Calculated properties

Compound & Symmetry & System & lab value & Functional & Remark & Result \\
\hline
ScNbH2 & #47 & - & - & PET-MAD-S 1.6 (machine-learned potential) & - & mean atomic volume 11.6 Å³ per atom \\
Ba2LaNbO6 & #12 & +1% biaxial strain in the (001) plane & - & PET-OMAD-S+D3(BJ) (machine-learned potential) & - & E_strain 1.388 meV/atom; mean in-plane stress (negative in compression) 1.419 GPa \\
SnSi5Ge6 & #25 & -0.75% uniaxial strain along [010] & - & LDA & - & mean atomic volume 21.5 Å³ per atom \\
HfSi2N4 & Cc & -3.6% uniaxial strain along [100] & - & r²SCAN & - & hole effective mass (harmonic mean over directions) 1.958 m_e; E_strain 13.23 meV/atom; tension-positive uniaxial stress -11.18 GPa \\
greenockite (cadmium sulphide) & - & +3% biaxial strain in the (0001) plane & CdS (F-43m): highest zone-centre phonon 246 cm⁻¹ (film, 4.1 nm, 100 K, in situ resonant Raman) & CHGNet 0.3.0+D3(BJ) (machine-learned potential) & without LO-TO splitting & highest Γ-point phonon frequency 228 cm⁻¹ \\
HfSiC2 & #186 & - & - & SevenNet-l3i5+D3(BJ) (machine-learned potential) & - & compression modulus 165 GPa \\
ordered Mg0.5Zn0.5O & #156 & - & Mg0.5Zn0.5O (alloy, P63mc): band gap 4.5 eV (film) & PBE0@PBE & - & calculated direct band gap 3.853 eV \\
hexagonal lithium antimonide & #194 & - & a = 4.71, c = 8.326 Å (α), density 2.96 g/cm³ (hexagonal, calculated from crystal structure) & GGA-PBEsol & - & length of lattice vector a 4.643 Å; lattice constant c 8.258 Å; crystallographic density Dx 3.071 g cm⁻³; mean nearest-neighbour (NN) spacing 2.681 Å \\
Hf2Ta3C5 & #12 & - & - & r²SCAN & - & ΔEf -0.94 eV/atom \\
Li2LuInO4 & I-4m2 & - & - & GGA-PBE & - & compression modulus 92 GPa \\
Pb6SSe2Te3 & C2/m & - & - & LDA & - & calculated E_gap 0.40 eV \\
YCo9Si2 & I41/amd & - & - & GGA-PBE & - & ΔEf -0.32 eV/atom \\
ordered WS1.25Se0.75 & #6 & - & - & r2SCAN+D3(BJ) & doubtful & electron effective mass m* 0.51 m_e \\
spinel silicon nitride & - & - & band gap 4.8 eV (c (cubic)) & revPBE & - & calculated E_gap 3.30 eV \\
VGeSi & #107 & on the lattice of WGeSi & - & GGA-PBE & - & DOS near EF (about ±0.2 eV) 0.445 states/eV per atom; average vF 4.773 10⁵ m/s \\
rubidium hexafluoronickelate(IV) (Rb2NiF6) & #225 & - & volume 16.83 Å³/atom (diffraction) & MACE-MPA-0 (machine-learned potential) & - & mean atomic volume 18.3 Å³ per atom \\
TaNbCN & Cm & - & - & GGA-PBEsol & - & length of lattice vector a 15.65 Å; b 3.019 Å; lattice constant c 5.426 Å; crystallographic density Dx 11.66 g cm⁻³; mean nearest-neighbour (NN) spacing 2.190 Å; β (conventional cell) 90.00 deg \\
Co4HfTaSi4 & Cmmm & on the lattice of Co4HfZrSi4 & - & GGA-PBE & - & mean nearest-neighbour (NN) spacing 2.372 Å; average distance from the Ta site to its 16 nearest neighbors 2.965 Å \\
Ru2FeSn & Fm-3m & - & saturation moment per atom 0.825 μB (Heusler, 77 K, in a field of 7 kOe) & GGA-PBE & doubtful & net spin moment 1.04 Bohr magnetons per atom \\
Sn2Ge3 & R-3m & +1.6% biaxial strain in the (0001) plane, other dimensions held & - & GGA-PBE & - & DOS near EF (about ±0.2 eV) 0.084 states/eV per atom; E_strain 4.917 meV/atom; mean in-plane stress (negative in compression) 1.768 GPa \\
CdSnO3 & R32 & - & CdSnO3 (Pnma): band gap 3.0 eV (powder) & r²SCAN & - & calculated E_gap 1.05 eV \\
MoSSe & - & 2D form, +3% biaxial strain in its plane & - & HSE06@PBE & doubtful & VBM depth below vacuum 5.27 eV \\
ilmenite-type manganese metagermanate & #148 & +1% uniaxial strain along [0001] & - & GGA-PBEsol & - & net spin moment 0.00 Bohr magnetons per atom \\
MgSc2ZrO6 & P21/c & - & - & GGA-PBE & - & calculated direct band gap 4.100 eV \\
lithium aluminum oxide (LiAlO2) & #156 & - & - & GGA-PBEsol & - & calculated E_gap 2.03 eV \\
NaLaSn2O6 & #123 & - & - & GGA-PBEsol & - & electron effective mass m* 0.22 m_e \\
Cu2InAlO4 & #12 & - & - & mBJ & - & calculated E_gap 1.27 eV \\
ruthenium(IV) oxide (RuO2) & #136 & - & - & GGA-PBE & - & DOS near EF (about ±0.2 eV) 0.569 states/eV per atom \\
WMo3S8 & Imm2 & -1.5% biaxial strain in the (010) plane & - & GFN1-xTB (tight binding) & doubtful & electron effective mass m* 1.16 m_e \\
NiCo2S4 & Fd-3m & -0.8% uniaxial strain along [110] & - & GGA-PBEsol & - & crystallographic density Dx 5.225 g cm⁻³; mean nearest-neighbour (NN) spacing 2.156 Å; minimum distance from S to its nearest neighbors 2.132 Å; largest S–ligand distance in the first coordination shell 2.219 Å; strain averaged over the two transverse directions 0.274 % \\
ordered VS1.5Se0.5 & #187 & P-6m2 order with 15% unlike pairs & - & LDA & - & net spin moment 0.18 Bohr magnetons per atom \\
HfGeN2 & #123 & - & - & GGA-PBE & - & ΔEf -0.52 eV/atom \\